Calculated properties

r2SCAN gives MgZn<sub>2</sub>Te<sub>3</sub> (No. 156) a lattice parameter a of 4.394 Å and a length of lattice vector c of 10.84 Å.

PBE predicts that Mg2TiSiO6 (Cm) has a lattice parameter a of 11.16 Å, a unit-cell parameter b of 2.899 Å and a length of lattice vector c of 6.472 Å.

rev-vdW-DF2 predicts that SnPbO<sub>2</sub> (No. 129) has a lattice parameter a of 3.928 Å and a length of lattice vector c of 10.01 Å.

r2SCAN gives Al<sub>2</sub>PAs (No. 160) a lattice parameter a of 3.940 Å and a length of lattice vector c of 19.31 Å.

As measured, PbBr2 (Pnma) has a density of 6.66 g/cm³. r2SCAN+rVV10 predicts that PbBr<sub>2</sub> (No. 156) has a lattice parameter a of 4.409 Å, a length of lattice vector c of 18.78 Å, a density of 5.781 g/cc, a mean NN distance of 3.042 Å and an avg. interlayer spacing of 6.261 Å.

PBE gives As at the Ge position (AsGe) in Ge<sub>3</sub>C<sub>5</sub> (No. 215) (1/24 substitution) a lattice parameter a of 4.365 Å, a mean dopant–neighbour distance over the 4 closest atoms of 1.963 Å and an atomic volume change ΔΩ/Ω<sub>0</sub> of 0.225 %.

PBEsol predicts that GaAlSb<sub>2</sub> (No. 156) has a lattice parameter a of 4.327 Å and a length of lattice vector c of 21.42 Å.

r2SCAN gives In substituting for Ge in Pd2GeSi (Pmn21) (25% In) a lattice parameter a of 3.451 Å, a unit-cell parameter b of 5.846 Å, a length of lattice vector c of 6.274 Å, a mean dopant–neighbour distance over the 8 closest atoms of 2.771 Å and an atomic volume change ΔΩ/Ω<sub>0</sub> of 2.286 %.

r2SCAN predicts that N substituting for S in PtS (P42/mmc) (1 in 16) has a lattice parameter a of 3.457 Å, a length of lattice vector c of 6.095 Å, a mean dopant–neighbour distance over the 4 closest atoms of 2.126 Å and an atomic volume change ΔΩ/Ω<sub>0</sub> of -2.460 %.

PBE+D3(BJ) gives BaO<sub>10</sub> (No. 124) a lattice parameter a of 5.805 Å, a length of lattice vector c of 9.320 Å, a density of 3.144 g/cc, a mean NN distance of 1.409 Å and an average bond length from Ba to its 8 closest atoms of 2.788 Å.

PBEsol gives RbFe<sub>2</sub>Bi<sub>2</sub> (No. 139) a lattice parameter a of 3.556 Å and a length of lattice vector c of 19.27 Å.

PBEsol predicts that Sb at the Te position (SbTe) in MgZnTe<sub>2</sub> (No. 115) (12.5% Sb doping) has a lattice parameter a of 4.367 Å, a length of lattice vector c of 6.413 Å, a mean dopant–neighbour distance over the 4 closest atoms of 2.689 Å and an atomic volume change ΔΩ/Ω<sub>0</sub> of -0.122 %.

PBE+D3(BJ) gives Pb at the Bi position (PbBi) in BiSbS<sub>2</sub>I<sub>2</sub> (No. 26) (1/4 substitution) a lattice parameter a of 4.063 Å, a unit-cell parameter b of 10.14 Å, a length of lattice vector c of 8.541 Å, a mean dopant–neighbour distance over the 3 closest atoms of 2.871 Å and an atomic volume change ΔΩ/Ω<sub>0</sub> of -0.045 %.

PBE predicts that Sc<sub>8</sub>P<sub>3</sub>I<sub>3</sub> (No. 2) has a lattice parameter a of 3.748 Å, a unit-cell parameter b of 7.071 Å and a length of lattice vector c of 12.96 Å.

In experiments on InSb (F-43m), the density is 5.76 g/cm³ (single crystal). In experiments on InSb (P63mc), a = 4.571, c = 7.522 Å (nanostructure, X-ray diffraction). PBE predicts that wurtzite InSb (No. 186) has a lattice parameter a of 4.662 Å, a length of lattice vector c of 7.670 Å, a density of 5.443 g/cc, a mean NN distance of 2.860 Å and a min. internuclear distance of 2.860 Å.

LDA predicts that TiWAlC (P-3m1) has a lattice parameter a of 2.987 Å and a length of lattice vector c of 13.42 Å.

When FeTe2 (Pnnm) is measured, a = 5.26 Å (ε, oP6, on the paper's own axes). r2SCAN gives marcasite FeTe<sub>2</sub> a lattice parameter a of 5.247 Å, a unit-cell parameter b of 6.245 Å and a length of lattice vector c of 3.880 Å.

rVV10 gives Ga at the Sn position (GaSn) (site 3 of 5) in CdSn<sub>5</sub>S<sub>6</sub> (No. 6) (1/10 substitution) a lattice parameter a of 5.949 Å, a unit-cell parameter b of 4.043 Å, a length of lattice vector c of 12.34 Å, a mean dopant–neighbour distance over the 3 closest atoms of 2.600 Å and an atomic volume change ΔΩ/Ω<sub>0</sub> of -2.347 %.

PBE gives a (10-10) thin film of Ni (roughly 9 angstroms thick) a lattice parameter a of 2.482 Å, a unit-cell parameter b of 4.087 Å, a mean NN distance of 2.436 Å and a vertical distance between the top and bottom atoms of 6.931 Å.

As measured, LuAu (Pm-3m) has a = 3.495 Å (CsCl type, 298 K). r2SCAN gives B2 LuAu a lattice parameter a of 3.508 Å, a density of 14.30 g/cc, a mean NN distance of 3.038 Å and a min. internuclear distance of 3.038 Å.

r2SCAN predicts that N at the O position (NO) (next to 2 Mg) in Mg<sub>2</sub>CdZnS<sub>2</sub>O<sub>2</sub> (No. 6) (25% N doping) has a lattice parameter a of 5.973 Å, a unit-cell parameter b of 3.738 Å, a length of lattice vector c of 6.193 Å, a mean dopant–neighbour distance over the 2 closest atoms of 2.045 Å and an atomic volume change ΔΩ/Ω<sub>0</sub> of 1.218 %.

PBEsol predicts that Mn substituting for Cu in Cu3Ni (Pm-3m) (16.7% Mn) has a lattice parameter a of 3.561 Å, a mean dopant–neighbour distance over the 12 closest atoms of 2.518 Å and an atomic volume change ΔΩ/Ω<sub>0</sub> of 2.164 %.

PBE+D3(BJ) predicts that Ta substituting for Mo (next to 6 Se) in Mo2Se3Te (P3m1) (1 in 8) has a lattice parameter a of 3.358 Å, a length of lattice vector c of 12.81 Å, a mean dopant–neighbour distance over the 6 closest atoms of 2.569 Å and an atomic volume change ΔΩ/Ω<sub>0</sub> of 0.465 %.

PBEsol predicts that Ag<sub>2</sub>S (No. 63) (-2.4% biaxial strain in the (001) plane) has a lattice parameter a of 4.540 Å, a unit-cell parameter b of 6.779 Å and a length of lattice vector c of 7.500 Å.

r2SCAN gives Mn substituting for Ta in TaNbC2 (R-3m) (1 in 7) a lattice parameter a of 3.155 Å, a length of lattice vector c of 15.48 Å, a mean dopant–neighbour distance over the 6 closest atoms of 2.208 Å and an atomic volume change ΔΩ/Ω<sub>0</sub> of -0.554 %.

PBEsol gives Si substituting for As (next to 3 Ga and 1 In) in In2GaP2As (P3m1) (16.7% Si) a lattice parameter a of 4.077 Å, a length of lattice vector c of 20.34 Å, a mean dopant–neighbour distance over the 4 closest atoms of 2.452 Å and an atomic volume change ΔΩ/Ω<sub>0</sub> of -0.359 %.

PBE predicts that Ca2F3Cl (R3m) has a lattice parameter a of 3.895 Å, a length of lattice vector c of 23.81 Å, a density of 2.749 g/cc, a mean NN distance of 2.380 Å and a min. internuclear distance of 2.256 Å.

r2SCAN gives Ga2InN3 (R3) a lattice parameter a of 5.732 Å and a length of lattice vector c of 16.14 Å.

r2SCAN gives Si at the Al position (SiAl) (site 1 of 2) in TiNbRu<sub>4</sub>Al<sub>2</sub> (No. 123) (1/8 substitution) a lattice parameter a of 4.310 Å, a length of lattice vector c of 6.097 Å, a mean dopant–neighbour distance over the 8 closest atoms of 2.604 Å and an atomic volume change ΔΩ/Ω<sub>0</sub> of -0.496 %.

When LiAlO2 (P41212) is measured, a = 5.159, c = 6.27 Å (gamma, tetragonal, 345 K, powder neutron diffraction) and the density is 2.55 g/cm³ (γ). PBEsol gives tetragonal γ-LiAlO<sub>2</sub> a lattice parameter a of 5.173 Å, a length of lattice vector c of 6.265 Å, a density of 2.612 g/cc, a mean NN distance of 1.807 Å and an average bond length from Li to its 4 closest atoms of 1.993 Å.

Experiment gives Al2O3 (C2/m) a = 11.795, b = 2.91, c = 5.621 Å (powder, diffraction structure refinement, on the paper's own axes) and a density of 3600 kg/m³ (θ, approximate value). PBE predicts that theta-Al<sub>2</sub>O<sub>3</sub> (No. 12) has a lattice parameter a of 11.93 Å, a unit-cell parameter b of 2.941 Å, a length of lattice vector c of 5.671 Å, a density of 3.509 g/cc, a mean NN distance of 1.803 Å and a lattice angle β of the conventional cell of 104.0 °.

PBEsol predicts that Si at the In position (SiIn) (site 1 of 2) in In<sub>2</sub>Al<sub>3</sub>Sb<sub>5</sub> (No. 160) (12.5% Si doping) has a lattice parameter a of 4.448 Å, a length of lattice vector c of 54.35 Å, a mean dopant–neighbour distance over the 4 closest atoms of 2.631 Å and an atomic volume change ΔΩ/Ω<sub>0</sub> of -0.643 %.